Simulation summary

TiAl₂Si (Cmcm, #63), on the lattice of ZrAl2Si
functional: hybrid DFT (HSE06)
DOS within ~0.2 eV of EF: 0.285 states/eV per atom

BaSrAu₂P₂ (P-3m1, #164)
functional: r2SCAN+D4+SOC
heat of formation: -1.0 eV per atom

MnGaGe (P4/nmm, #129)
functional: BEEF-vdW
calculated band gap: 0.0 eV

CuPN2 (I-42d), +2.4% uniaxial strain along [001]
functional: DSH
calculated minimum vertical band gap: 4.524 eV

Ag3AuSe2 (R32)
functional: DFT (r2SCAN)
V/N: 22 Å³/atom
experiment: Ag3AuSe2 (I4132): volume 20.62 Å³/atom (diffraction)

Mg₆IrRh₂ (P-3m1, #164)
functional: DFT (r2SCAN)
V/N: 17 Å³/atom

In4Ga2N3As3 (P3m1)
functional: PET-OMAD-S (machine-learned potential)
G_VRH: 24.99 GPa
Hill-averaged Young's modulus: 67.94 GPa
elastic stiffness constant C11: 109.3 GPa
elastic stiffness constant C12: 67.91 GPa
elastic stiffness constant C13: 52.47 GPa
elastic stiffness constant C33: 164.7 GPa

Ir4Cu (I4/m)
functional: LDA (VWN)
calculated band gap: 0.0 eV

CaZrF6 (R-3), on the lattice of CaTiF6
functional: HSE06+BSE
binding energy of the lowest Q = 0 exciton: 3.722 eV
lowest bright exciton energy: 6.710 eV
BSE refractive index at 589 nm: 1.504

K₂OsO₂Cl₄ (I4/mmm, #139)
functional: r2SCAN+D3(BJ)-ATM
V/N: 23 Å³/atom
experiment: volume 23.76 Å³/atom (diffraction)

BeCuAuSiSe4 (I-4)
functional: hybrid DFT (HSE06)
heat of formation: -0.4 eV per atom

laitakarite (Bi₄Se₂S), at 3 GPa
functional: r2SCAN+rVV10
DOS within ~0.2 eV of EF: 0.079 states/eV per atom

bismuth oxide fluoride (BiOF) (R-3m, #166)
functional: r2SCAN0
V/N: 15 Å³/atom
experiment: BiOF (P4/nmm): volume 14.66 Å³/atom (diffraction)

Ba₂HfZrO₆ (Fm-3m, #225), -3% biaxial strain in the (001) plane
functional: MACE-MPA-0+D3(BJ) (machine-learned potential)
V/N: 14 Å³/atom

Na₂TlInF₆ (R3, #146)
functional: CAM-B3LYP
calculated band gap: 8.1 eV

Li₂Mg₂TlGaO₆ (C2, #5), +1.5% biaxial strain in the (001) plane
functional: MACE-MPA-0 (machine-learned potential)
E_strain: 3.454 meV per atom
mean in-plane stress (negative in compression): 3.482 GPa